Simulation summary

Crystal & Symmetry & System & Method & Remark & Result & experiment \\
\hline
SnIn & Fd-3m & - & r2SCAN & doubtful: it includes the strain energy of another functional's geometry & ΔE relative to the C2/m configuration 0.213 meV per atom & - \\
TiPtSi2 & Pmmm & - & r2SCAN & - & D(E) averaged from about 0.2 eV below to about 0.2 eV above EF 0.516 states/eV per atom; average electron speed at the Fermi level 4.920 10⁵ m/s & - \\
InSe & P63/mmc & - & PET-MAD-S 1.6 (machine-learned potential) & - & cell volume per atom 25.5 A^3/atom & - \\
W3MoS8 & - & sheet, +2% uniaxial strain in its plane, at right angles to a shortest lattice vector, other dimensions held & PBEsol & - & EA 4.11 eV & - \\
1T-platinum ditelluride & - & +2% equibiaxial strain in (10-10) & PBE+D3(BJ) & - & length of lattice vector c 5.203 Å; mass density 10.06 g/cm³; mean nearest-neighbor separation 2.699 Å; shortest Te–neighbor distance in the first coordination shell 2.699 Å; distance from Te to its farthest first-shell neighbor 2.722 Å; strain component in the direction normal to (10-10) -1.389 % & unstrained PtTe2 (moncheite, P-3m1): density 10.16 g/cm³; unstrained PtTe2 (P-3m1): a = 4.026, c = 5.221 Å (diffraction) \\
TiPdSi2 & Pmc2_1 & -1% equibiaxial strain in (100) & PET-OMat-S (machine-learned potential) & - & cell volume per atom 14.8 A^3/atom & - \\
Sn3SSe5 & R3 & - & PET-OMAD-S+D3(BJ) (machine-learned potential) & without LO-TO splitting & highest phonon wavenumber at q = 0 (without LO–TO splitting) 277 1/cm & - \\
Pt5SbPb & P4/mmm & - & PET-MAD-S 1.6 (machine-learned potential) & - & minimum optical phonon frequency ω_min at the Γ point (imaginary modes negative) 49.62 1/cm & - \\